Calculated properties

| Crystal | Symmetry | System | Method | Remark | Result | experimental value |
|---|---|---|---|---|---|---|
| ZrTiSi$_4$ | F222 | -1.2% [100] uniaxial strain | PBE | - | longest distance from Ti to its first shell of neighbours 3.302 Å; mean transverse strain 0.196 % | - |
| ZnScAlO$_4$ | Imma | - | PBEsol | doubtful | hole mass (harmonic mean over directions) 1.192 m_e | - |
| CSi5 | P-6m2 | -0.5% biaxial strain in the (0001) plane | r2SCAN | - | strain normal to the (0001) plane 0.158 % | - |
| diamond cubic elemental tin | - | - | SevenNet-l3i5 (machine-learned potential) | without LO-TO splitting | highest zone-center phonon 153 cm-1 | Sn (alpha-Sn, diamond structure, Fd-3m): highest zone-centre phonon 197 cm⁻¹ (film, Raman spectroscopy) |